{"formula": "Ga2TeSe", "sg": "C2/m, No. 12", "lab value": "GaTe0.5Se0.5 (alloy, monoclinic, C2/m): band gap 1.8 eV (nanostructure, photoluminescence)", "xc": "r²SCAN+D3(BJ)", "calculated band gap Eg [eV]": 0.91}
{"formula": "4Hc-tantalum(IV) selenide", "case": "Cr_{Ta} (site 1 of 2), 1 out of 12", "xc": "HISS", "largest local magnetic moment (spin contribution) [μB]": 3.184}
{"formula": "GaRuMg", "case": "(110)-oriented film, approximately 14 Å thick, with Al on the outermost Ga sites", "xc": "SG4", "near-Fermi-level density of states (DOS, window half-width ≈ 0.2 eV) [states/eV per atom]": 0.552}
{"formula": "Ag2MgSiSSe3", "sg": "Cm, No. 8", "case": "Br_{Se} (site 1 of 2), 1 out of 12", "xc": "DFT-HSE06", "unit-cell parameter a [angstrom]": 8.188, "b lattice parameter [angstrom]": 8.055, "lattice parameter c [angstrom]": 7.209, "avg. dopant–NN distance [angstrom]": 2.490, "change in cell volume per atom [%]": 1.798}
{"formula": "Ce4B3C5", "sg": "Pmm2, No. 25", "xc": "DFT-HSE06", "calculated band gap Eg [eV]": 0.00}
{"formula": "Zn3CoMg2", "sg": "R-3m, No. 166", "case": "Zn_{Mg}^0, supercell of 24 atoms", "xc": "DFT-r2SCAN", "average outward displacement of the defect's nearest neighbors [angstrom]": -0.017, "maximum host-atom displacement Δr_max [angstrom]": 0.060}
{"formula": "TiP-type zirconium monophosphide", "xc": "DFT-HSE06", "near-Fermi-level density of states (DOS, window half-width ≈ 0.4 eV) [states/eV per atom]": 0.254}
{"formula": "SnCuAg2Se4", "sg": "I-4, No. 82", "case": "(100) face, film thickness 5.9 Å", "xc": "DFT-r2SCAN", "surface energy σ [J m-2]": 0.47}
{"formula": "Al6Cu3Sr2", "sg": "P31m, No. 157", "xc": "BEEF-vdW", "near-Fermi-level density of states (DOS, window half-width ≈ 0.4 eV) [states/eV per atom]": 0.445}
{"formula": "V2TiC2", "sg": "Immm, No. 71", "case": "(010) face, film thickness 6.0 Å", "xc": "HISS", "electron work function [eV]": 3.75}
{"formula": "AgLi2AsSe2S2", "sg": "Fmm2, No. 42", "xc": "DFT-HSE06", "volume per atom [Å3/atom]": 22.5}
{"formula": "cubic spinel zinc orthogermanate", "sg": "Fd-3m, No. 227", "lab value": "Zn2GeO4 (hexagonal, R-3): refractive index 1.769 (at 589 nm, in the basal plane)", "xc": "GAM", "mean clamped-ion dielectric constant": 4.144, "polarization-averaged long-wavelength refractive index": 2.036, "optical anisotropy Δn (ne − no)": 0.000}
{"formula": "BiZr2O2", "sg": "I4/mmm, No. 139", "case": "V_{Bi}^0, supercell of 25 atoms", "xc": "rSCAN", "near-Fermi-level density of states (DOS, window half-width ≈ 0.4 eV) [states/eV per atom]": 0.391}
{"formula": "NaRbO", "sg": "P4/nmm, No. 129", "case": "V_{Na}^0, supercell of 24 atoms", "xc": "mBJ", "cell spin magnetic moment [μB]": 1, "largest local magnetic moment (spin contribution) [μB]": 0.269}
{"formula": "Cu7Ag", "sg": "Cmmm, No. 65", "case": "V_{Ag}^0, supercell of 32 atoms", "xc": "DFT-PBEsol", "near-Fermi-level density of states (DOS, window half-width ≈ 0.4 eV) [states/eV per atom]": 0.304}
{"formula": "ReAcMgO6", "sg": "P312, No. 149", "xc": "SevenNet-0 (machine-learned potential)", "compression modulus [GPa]": 99}
{"formula": "TiBaAs2O8", "sg": "P-3, No. 147", "case": "V_{As}^0, supercell of 36 atoms", "xc": "r²SCAN+D3(BJ)", "cell spin magnetic moment [μB]": 1, "largest local magnetic moment (spin contribution) [μB]": 0.330}
{"formula": "CoRhSrSi2", "sg": "I-4m2, No. 119", "case": "(100) face, film thickness 4.0 Å", "xc": "DFT-r2SCAN", "near-Fermi-level density of states (DOS, window half-width ≈ 0.2 eV) [states/eV per atom]": 0.701}
{"formula": "HfO2", "sg": "Pmn21", "case": "(100) surface, 5.1 Å film", "lab value": "bulk HfO2 (monoclinic, P21/c): smallest direct gap 5.61 eV (powder, 300 K, diffuse reflectance)", "xc": "DFT-HSE06", "calculated direct band gap [eV]": 4.340}
{"formula": "Mg4In5Ga", "sg": "P-1", "xc": "PET-OMat-S (machine-learned potential)", "E_form [eV atom⁻¹]": -0.07}
{"formula": "cotunnite-type MnF2", "sg": "Pnma", "case": "neutral F vacancy (3-fold site), 24-atom cell", "xc": "r²SCAN+rVV10", "remark": "not the ground state", "cell spin magnetic moment [μB]": 39, "largest local magnetic moment (spin contribution) [μB]": 4.473}
{"formula": "HfTaNbTe6", "sg": "Cm", "xc": "r²SCAN+D3(BJ)", "E_form [eV atom⁻¹]": -0.61}
{"formula": "ScRh3", "sg": "Pm-3m", "lab value": "formation enthalpy -206.8 kJ/mol, or -0.5358 eV/atom (powder, direct synthesis calorimetry)", "xc": "OFR2", "remark": "doubtful: it includes the strain energy of another functional's geometry", "E_form [eV atom⁻¹]": -0.59}
{"formula": "Mg6Te5Se", "sg": "C2/m, No. 12", "xc": "DFT-r2SCAN", "remark": "doubtful", "electron band mass [mₑ]": 0.24}
{"formula": "Hf2GeSiO8", "sg": "Cmm2, No. 35", "case": "vanadium at the silicon position, 1 out of 4", "xc": "r²SCAN+D3(BJ)-ATM", "calculated largest energy gap near the Fermi level [eV]": 0.939, "calculated HOMO-LUMO energy gap ΔEHL [eV]": 0.939}
{"formula": "CsKNaP", "sg": "P-3m1", "xc": "r²SCAN+D3(BJ)", "calculated direct band gap [eV]": 0.881}
{"formula": "ZrMgLi2Se2S2", "sg": "P2/m, No. 10", "xc": "DFT-PBEsol", "speed of sound (longitudinal, polycrystalline) [km s⁻¹]": 4.959, "speed of sound (shear waves, polycrystal) [km s⁻¹]": 2.917, "Debye temperature ΘD from the average sound velocity [K]": 362.5}
{"formula": "NiCoFe8", "sg": "P3m1, No. 156", "xc": "DFT-r2SCAN", "remark": "doubtful: it includes the strain energy of another functional's geometry", "E_form [eV atom⁻¹]": 0.41}
{"formula": "K2SBrCl5", "sg": "I4mm, No. 107", "xc": "PBEsol+D3(BJ)", "electron band mass [mₑ]": 0.37}
{"formula": "NiAl2O4", "sg": "I41/amd", "case": "Au substituting for Al, 1 in 8", "xc": "HSEsol", "cell spin magnetic moment [μB]": 8, "largest local magnetic moment (spin contribution) [μB]": 1.722}
{"formula": "Au4Mn3", "sg": "I4/mmm, No. 139", "case": "(110) face, film thickness 4.7 Å", "xc": "DFT-PBEsol", "remark": "not the ground state", "surface energy σ [J m-2]": 1.15}
{"formula": "MoWNb", "sg": "I4mm, No. 107", "case": "(110) face, film thickness 11.2 Å", "xc": "DFT-HSE06", "remark": "doubtful", "near-Fermi-level density of states (DOS, window half-width ≈ 0.2 eV) [states/eV per atom]": 0.530}